AgI (F-43m) by r2SCAN => cell volume per atom 35.5 Å^3/atom; vs experimental value: volume 34.31 Å³/atom (diffraction)